With r2SCAN+rVV10, we obtain for InGeS3 in P-31m a r2SCAN-BTE κ_l ∥ a at 300 K of 7.25 W m-1 K-1, a component of the lattice thermal conductivity tensor along b at 300 K (DFT-r2SCAN, BTE) of 7.25 W m-1 K-1, a c-axis κ_lat at 300 K from first-principles Boltzmann transport (r²SCAN) of 1.91 W m-1 K-1, a phonon MFP at 50% of cumulative κ_L at 300 K from the Boltzmann transport equation with r2SCAN of 64.1 nm, a 4ph scattering rate Γ_4ph normalised by the total rate for heat-carrying modes at 300 K (BTE with r2SCAN force constants) of 6.2 % and a largest principal value of the lattice thermal conductivity tensor at 300 K from r²SCAN with van der Waals interactions of 7.2 W m-1 K-1. Calculations on ordered CuIn₀.₅Al₀.₅S₂ in I4̄, no. 82 with r²SCAN yield a r2SCAN-BTE κ_l ∥ a at 300 K of 6.52 W m-1 K-1, a component of the lattice thermal conductivity tensor along b at 300 K (DFT-r2SCAN, BTE) of 6.52 W m-1 K-1, a c-axis κ_lat at 300 K from first-principles Boltzmann transport (r²SCAN) of 5.98 W m-1 K-1, a phonon MFP at 50% of cumulative κ_L at 300 K from the Boltzmann transport equation with r2SCAN of 172.3 nm, an isotope-pure κ_ph at T = 300 K, averaged over directions (BTE, r2SCAN) of 6.36 W m-1 K-1 and a 4ph scattering rate Γ_4ph normalised by the total rate for heat-carrying modes at 300 K (BTE with r2SCAN force constants) of 15.0 %. Calculations on Ca1 Mg2 Sb2 in P3̄m1, no. 164 with r²SCAN yield a r2SCAN-BTE κ_l ∥ a at 300 K of 5.58 W m-1 K-1, a component of the lattice thermal conductivity tensor along b at 300 K (DFT-r2SCAN, BTE) of 5.58 W m-1 K-1, a c-axis κ_lat at 300 K from first-principles Boltzmann transport (r²SCAN) of 4.87 W m-1 K-1, a phonon MFP at 50% of cumulative κ_L at 300 K from the Boltzmann transport equation with r2SCAN of 46.0 nm, an isotope-pure κ_ph at T = 300 K, averaged over directions (BTE, r2SCAN) of 5.41 W m-1 K-1 and a 4ph scattering rate Γ_4ph normalised by the total rate for heat-carrying modes at 300 K (BTE with r2SCAN force constants) of 7.0 %. Experimentally, it has a thermal conductivity of 4.55 W/(m K) (polycrystal, 295 K, laser flash). With r²SCAN, we obtain for thortveitite-type Cd₂V₂O₇ a r2SCAN-BTE κ_l ∥ a at 300 K of 2.72 W m-1 K-1, a component of the lattice thermal conductivity tensor along b at 300 K (DFT-r2SCAN, BTE) of 2.16 W m-1 K-1, a c-axis κ_lat at 300 K from first-principles Boltzmann transport (r²SCAN) of 2.65 W m-1 K-1, a phonon MFP at 50% of cumulative κ_L at 300 K from the Boltzmann transport equation with r2SCAN of 13.1 nm, an isotope-pure κ_ph at T = 300 K, averaged over directions (BTE, r2SCAN) of 2.54 W m-1 K-1 and a 4ph scattering rate Γ_4ph normalised by the total rate for heat-carrying modes at 300 K (BTE with r2SCAN force constants) of 18.3 %. With r²SCAN, we obtain for Ca1 Nb2 O4 in Pbcm, no. 57 a r2SCAN-BTE κ_l ∥ a at 300 K of 34.87 W m-1 K-1, a component of the lattice thermal conductivity tensor along b at 300 K (DFT-r2SCAN, BTE) of 11.52 W m-1 K-1, a c-axis κ_lat at 300 K from first-principles Boltzmann transport (r²SCAN) of 32.12 W m-1 K-1, a phonon MFP at 50% of cumulative κ_L at 300 K from the Boltzmann transport equation with r2SCAN of 68.2 nm, an isotope-pure κ_ph at T = 300 K, averaged over directions (BTE, r2SCAN) of 26.62 W m-1 K-1 and a 4ph scattering rate Γ_4ph normalised by the total rate for heat-carrying modes at 300 K (BTE with r2SCAN force constants) of 2.9 %. With r2SCAN+rVV10, we obtain for Br2 I2 Nb1 in Immm, no. 71 a r2SCAN-BTE κ_l ∥ a at 300 K of 2.74 W m-1 K-1, a component of the lattice thermal conductivity tensor along b at 300 K (DFT-r2SCAN, BTE) of 0.65 W m-1 K-1, a c-axis κ_lat at 300 K from first-principles Boltzmann transport (r²SCAN) of 0.49 W m-1 K-1, a phonon MFP at 50% of cumulative κ_L at 300 K from the Boltzmann transport equation with r2SCAN of 12.8 nm, an isotope-pure κ_ph at T = 300 K, averaged over directions (BTE, r2SCAN) of 1.30 W m-1 K-1 and a 4ph scattering rate Γ_4ph normalised by the total rate for heat-carrying modes at 300 K (BTE with r2SCAN force constants) of 21.1 %. With r²SCAN, we obtain for Cs1 Cu1 La2 Se4 in Cmcm, no. 63 a r2SCAN-BTE κ_l ∥ a at 300 K of 2.15 W m-1 K-1, a component of the lattice thermal conductivity tensor along b at 300 K (DFT-r2SCAN, BTE) of 1.30 W m-1 K-1, a c-axis κ_lat at 300 K from first-principles Boltzmann transport (r²SCAN) of 1.49 W m-1 K-1, a phonon MFP at 50% of cumulative κ_L at 300 K from the Boltzmann transport equation with r2SCAN of 28.3 nm, an isotope-pure κ_ph at T = 300 K, averaged over directions (BTE, r2SCAN) of 1.65 W m-1 K-1 and a 4ph scattering rate Γ_4ph normalised by the total rate for heat-carrying modes at 300 K (BTE with r2SCAN force constants) of 11.1 %. Calculations on Li2 Si1 Te4 Zn1 in I4̄2m, no. 121 with r²SCAN yield a r2SCAN-BTE κ_l ∥ a at 300 K of 6.96 W m-1 K-1, a component of the lattice thermal conductivity tensor along b at 300 K (DFT-r2SCAN, BTE) of 6.96 W m-1 K-1, a c-axis κ_lat at 300 K from first-principles Boltzmann transport (r²SCAN) of 3.28 W m-1 K-1, a phonon MFP at 50% of cumulative κ_L at 300 K from the Boltzmann transport equation with r2SCAN of 55.3 nm, an isotope-pure κ_ph at T = 300 K, averaged over directions (BTE, r2SCAN) of 5.95 W m-1 K-1 and a 4ph scattering rate Γ_4ph normalised by the total rate for heat-carrying modes at 300 K (BTE with r2SCAN force constants) of 15.4 %.